First-principles data

Al2LaSc in No. 225, in the LaScZn2 lattice / HISS / DOS near E_F (about ±0.2 eV) 0.301 states/eV per atom / mean Fermi speed 5.862 10⁵ m/s
C2CaN2Se2 in No. 15 / GGA-PBEsol / softest optical mode frequency at q = 0 (negative if unstable) 41.90 cm⁻¹
Cl4Cs2I2Sn in No. 139 / GGA-PBEsol / heat of formation -1.42 eV/atom
Au3TaTe4 in No. 215 / HSE / calculated energy gap 1.83 eV
NbSi4V3Y4 in No. 121 / GGA-PBEsol / heat of formation -0.62 eV/atom
Au2Cs3KP2 in No. 6 / r²SCAN / cell parameter a 6.427 Å / lattice parameter b 6.600 Å / unit-cell parameter c 6.755 Å / theoretical density 5.498 g/cm3 / avg. NN distance r_NN 2.986 Å / ∠(a, c) of the conventional cell 109.6 degrees
In3Ga2P4Sb in Cm, +0.75% shear strain between [100] and [010] / r²SCAN / softest optical mode frequency at q = 0 (negative if unstable) 58.98 cm⁻¹
CaGa3La2 in No. 123, uniaxial [001] strain of -1.2% / DFT-LDA / DOS near E_F (about ±0.2 eV) 0.781 states/eV per atom
Li2NaSb in No. 160, in the NaLi2As lattice / SG4 (remark: doubtful: the gap is so narrow that the bands may be crossed or inverted) / calculated energy gap 0.04 eV
Ge5STe4 in C2/m / SevenNet-l3i5 (machine-learned potential) / bulk modulus B 48 GPa
AlCu2InPt2Ti2 in No. 115 / rVV10 / DOS near E_F (about ±0.2 eV) 0.480 states/eV per atom
Ti4Rh in R-3m / GGA-PBEsol / elastic constant C33 271.9 GPa / elastic constant C44 70.98 GPa / directionally averaged bare plasma frequency 3.378 eV / unscreened plasma energy in the basal plane 3.502 eV / (ρλ)_avg over directions 11.62 10⁻¹⁶ Ω m² / resistivity–mean free path product in the basal plane 10.52 10⁻¹⁶ Ω m²
S3SeSr4 in No. 221 / PBEsol on HSE06 bands+SOC / orientation-averaged electron mobility at 300 K 48.90 cm2/V·s
MnPbF6 in P-1, on the lattice of MnSnF6 / HISS / calculated energy gap 4.63 eV
MoS2Se6W3 in No. 156, +0.75% biaxial strain parallel to (0001) / PET-OMat-S+D3(BJ) (machine-learned potential) / softest optical mode frequency at q = 0 (negative if unstable) 16.11 cm⁻¹
CdPbSSe in No. 160 / GGA-PBEsol / bulk modulus B 67 GPa
Cs2F6RbRh in No. 148, under +1.5% shear between [11-20] and [0001] / r²SCAN (remark: doubtful: this method may have relaxed the cell to another structure than the given one) / calculated energy gap 2.77 eV
Ga3P2Sb in No. 8 / AM05 (remark: doubtful: it includes the strain energy of another functional's geometry) / heat of formation -0.25 eV/atom
LaMgNi2P2 in No. 164 / r²SCAN / heat of formation -0.96 eV/atom
Cl3Mo in No. 167 / GGA-PBEsol / largest atomic spin magnetic moment 1.760 Bohr magnetons
CO3Sr in No. 44 / DFT-LDA (remark: without LO-TO splitting) / highest optical phonon frequency at Γ 1481 cm⁻¹; vs measured: CO3Sr (Pnma): highest zone-centre phonon = 1546 cm⁻¹ (298 K, Raman spectroscopy)
Al7AsInN5P2 in No. 6, uniaxially strained by +2% along [010], zero transverse strain / sX-LDA (remark: doubtful: the gap is so narrow that the bands may be crossed or inverted) / calculated energy gap 0.09 eV
CuInTiZn in No. 216 / optB88-vdW / heat of formation -0.02 eV/atom
Au2CuZn in No. 119 / HSE / volume per atom 15.4 Å3/atom